Simulation summary

monoclinic copper germanium sulfide in Cc (+1.5% biaxial strain parallel to (001)) was studied in PET-OMat-S (machine-learned potential) (remark: without LO-TO splitting), where its maximum zone-center phonon frequency (no LO-TO splitting) equals 360 cm^-1.
AgNa$_4$Cl$_5$ in R$\bar{3}$m was studied in DFT (PBEsol) (remark: without LO-TO splitting), where its maximum zone-center phonon frequency (no LO-TO splitting) equals 246 cm^-1.
Within DFT (PBEsol), NiMoSi$_2$ in P4/nmm (remark: without LO-TO splitting) is found to have a maximum zone-center phonon frequency (no LO-TO splitting) of 457 cm^-1.
Within PET-MAD-S 1.6 (machine-learned potential), NiCsH in Cmcm (remark: without LO-TO splitting) is found to have a maximum zone-center phonon frequency (no LO-TO splitting) of 1427 cm^-1.
Within PET-OMAD-S (machine-learned potential), hexagonal Al$_4$SiC$_4$ (+1.5% biaxial strain parallel to (0001)) (remark: without LO-TO splitting) is found to have a maximum zone-center phonon frequency (no LO-TO splitting) of 867 cm^-1.
ordered TaW$_{0.5}$Mo$_{0.5}$ in Fm$\bar{3}$m was studied in DFT (PBEsol) (remark: without LO-TO splitting), where its maximum zone-center phonon frequency (no LO-TO splitting) equals 223 cm^-1.
Within PET-OMat-S (machine-learned potential), CdLiPTe$_4$ in I$\bar{4}$ (uniaxial [110] strain of -2.4%) (remark: without LO-TO splitting) is found to have a maximum zone-center phonon frequency (no LO-TO splitting) of 340 cm^-1.
Within r²SCAN+D3(BJ), Zr$_2$TiSe$_3$S$_3$ in P1 (using the HfZr$_2$Se$_3$S$_3$ cell parameters) (remark: without LO-TO splitting) is found to have a maximum zone-center phonon frequency (no LO-TO splitting) of 314 cm^-1.
Al$_2$MoTi$_2$ in C2/m was studied in PET-MAD-S 1.6 (machine-learned potential) (remark: without LO-TO splitting), where its maximum zone-center phonon frequency (no LO-TO splitting) equals 360 cm^-1.
hexagonal close-packed titanium (uniaxial [11$\bar{2}$0] strain of -1%) was studied in MEAM (force field) (remark: without LO-TO splitting), where its maximum zone-center phonon frequency (no LO-TO splitting) equals 257 cm^-1.
Within DFT (PBEsol), GaAg$_2$SrGe in I4mm (remark: without LO-TO splitting) is found to have a maximum zone-center phonon frequency (no LO-TO splitting) of 212 cm^-1.
B$_3$GaN$_4$ in P3m1 was studied in DFT (PBEsol) (remark: without LO-TO splitting), where its maximum zone-center phonon frequency (no LO-TO splitting) equals 1216 cm^-1.
Within DFT (PBEsol), Al$_3$BP$_4$ in R3m (remark: without LO-TO splitting) is found to have a maximum zone-center phonon frequency (no LO-TO splitting) of 704 cm^-1.
Within HSE06+D3(BJ), MoSSe in Cm (+2.25% biaxial strain parallel to (100)) (remark: without LO-TO splitting) is found to have a maximum zone-center phonon frequency (no LO-TO splitting) of 456 cm^-1. When MoSSe (Janus 2H-type monolayer, P3m1) is measured, the highest zone-centre phonon is 441 cm⁻¹ (monolayer, 298 K, Raman).
Within r2SCAN meta-GGA, PtLuP in P$\bar{6}$m2 (remark: without LO-TO splitting) is found to have a maximum zone-center phonon frequency (no LO-TO splitting) of 330 cm^-1.
MgTe in R-3m (-1% uniaxial strain along [11-20]) was studied in r²SCAN+D3(BJ) (remark: without LO-TO splitting), where its maximum zone-center phonon frequency (no LO-TO splitting) equals 263 cm^-1.
TiRuWN3 in P-6 was studied in DFT (PBEsol) (remark: without LO-TO splitting), where its maximum zone-center phonon frequency (no LO-TO splitting) equals 686 cm^-1.
Rh$_5$Mg in R32 (at a pressure of 12 GPa) was studied in HSE06 hybrid DFT (remark: without LO-TO splitting), where its maximum zone-center phonon frequency (no LO-TO splitting) equals 361 cm^-1.
ordered Ga$_{0.5}$Al$_{0.5}$P$_{0.25}$Sb$_{0.75}$ in Cm was studied in r2SCAN meta-GGA (remark: without LO-TO splitting), where its maximum zone-center phonon frequency (no LO-TO splitting) equals 359 cm^-1.
Sn$_2$Co$_2$Si in P$\bar{3}$m1 was studied in HSE06 hybrid DFT (remark: without LO-TO splitting), where its maximum zone-center phonon frequency (no LO-TO splitting) equals 370 cm^-1.
B4P3Sb in P3m1 (+1% uniaxial strain along [1-100]) was studied in DFT (PBEsol) (remark: without LO-TO splitting), where its maximum zone-center phonon frequency (no LO-TO splitting) equals 787 cm^-1.
Within r2SCAN meta-GGA, Pd3Cd in Pm-3m (remark: without LO-TO splitting) is found to have a maximum zone-center phonon frequency (no LO-TO splitting) of 199 cm^-1.
Mg$_2$Zn$_4$Se$_4$TeS in Cm was studied in r2SCAN meta-GGA (remark: without LO-TO splitting), where its maximum zone-center phonon frequency (no LO-TO splitting) equals 334 cm^-1.
Within r2SCAN meta-GGA, Ag$_2$BaBr$_8$ in I422 (uniaxial [110] strain of +1%) (remark: doubtful: it relaxed to a cell whose proportions differ from the given one's by over 8%; without LO-TO splitting) is found to have a maximum zone-center phonon frequency (no LO-TO splitting) of 244 cm^-1.
Within DFT-LDA, Bi$_2$Ca in Cmcm (remark: without LO-TO splitting) is found to have a maximum zone-center phonon frequency (no LO-TO splitting) of 176 cm^-1.
TaHfVC$_3$ in P$\bar{3}$m1 was studied in PET-OMAD-S (machine-learned potential) (remark: without LO-TO splitting), where its maximum zone-center phonon frequency (no LO-TO splitting) equals 704 cm^-1.
Within r²SCAN+D3(BJ), Sn$_2$ZrS$_5$Se in P3m1 (-0.8% biaxial strain parallel to (0001)) (remark: without LO-TO splitting) is found to have a maximum zone-center phonon frequency (no LO-TO splitting) of 360 cm^-1.
Within r²SCAN+D3(BJ), beta-SrHN (remark: without LO-TO splitting) is found to have a maximum zone-center phonon frequency (no LO-TO splitting) of 3330 cm^-1.
Within HSE06 hybrid DFT, Zn$_2$CuZr$_3$ in P4/mmm (using the Ti$_3$CuZn$_2$ cell parameters) (remark: without LO-TO splitting) is found to have a maximum zone-center phonon frequency (no LO-TO splitting) of 255 cm^-1.
ordered Si$_{0.5}$Sn$_{0.5}$ in P6$_3$mc was studied in MACE-MPA-0 (machine-learned potential) (remark: without LO-TO splitting), where its maximum zone-center phonon frequency (no LO-TO splitting) equals 307 cm^-1.
CB$_4$Cl$_6$O in R3m (at a pressure of 1.5 GPa) was studied in HSE06+D3(BJ) (remark: without LO-TO splitting), where its maximum zone-center phonon frequency (no LO-TO splitting) equals 2268 cm^-1.
Within r2SCAN meta-GGA, HfO$_2$ (hafnium oxide) in P4$_2$/nmc (at a pressure of 7.5 GPa) (remark: without LO-TO splitting) is found to have a maximum zone-center phonon frequency (no LO-TO splitting) of 707 cm^-1. In the lab, HfO2 (P21/c) at ambient pressure shows a highest zone-centre phonon of 773 cm⁻¹ (Raman scattering).